DFT results

Compound & Space group & System & Method & Remark & Cell volume per atom [Å³/atom] & measured \\
\hline
CuInHf₂O₆ & P4/mmm & - & SCAN & - & 12.9 & - \\
rock-salt VN & Fm3̄m & - & GFN1-xTB (tight binding) & - & 8.3 & volume = 8.79 Å³/atom (diffraction) \\
Fe₂CoPd & P4/mmm & ε_biax = -3% in the (001) plane & PBE & - & 12.5 & - \\
A15 Mo₃Ge & - & - & LAK & - & 15.6 & - \\
ordered Cd₀.₅Zn₀.₅Se & P3̄m1 & - & r2SCAN+rVV10 & - & 25.4 & - \\
ordered W₀.₂₅Mo₀.₇₅S₂ & Pmm2 & ε_biax = +3% in the (010) plane & GFN1-xTB (tight binding) & doubtful: it relaxed to a cell whose proportions differ from the given one's by over 8% & 18.5 & - \\
SrPbSn₂O₆ & Amm2 & - & PBEsol & - & 13.5 & - \\
PbHfO₃ & P4mm & - & rev-vdW-DF2 & - & 14.2 & PbHfO3 (Pbam): volume = 14.12 Å³/atom (diffraction) \\
Re₃C & Cmcm & - & PBEsol & - & 12.2 & - \\
Hf2ZrCP & R3m & - & PET-MAD-S 1.6 (machine-learned potential) & - & 17.3 & - \\
CaNb5VO16 & Amm2 & - & PBE+U & - & 13.0 & - \\
rock-salt LaSb & Fm-3m & - & AM05 & - & 33.8 & volume = 34.35 Å³/atom (diffraction) \\
tetragonal CaTiO3 & I4/mcm & - & r²SCAN & - & 11.2 & volume = 11.76 Å³/atom (298 K, diffraction) \\
zinc-blende TiC & - & - & LDA & - & 12.5 & TiC (Fm-3m): volume = 10.13 Å³/atom (diffraction) \\
HfNi₂Sb & P6₃/mmc & - & PBE & - & 15.9 & - \\
NaMgP & P6₃mc & ε_biax = +0.75% in the (0001) plane & PBEsol & - & 24.9 & - \\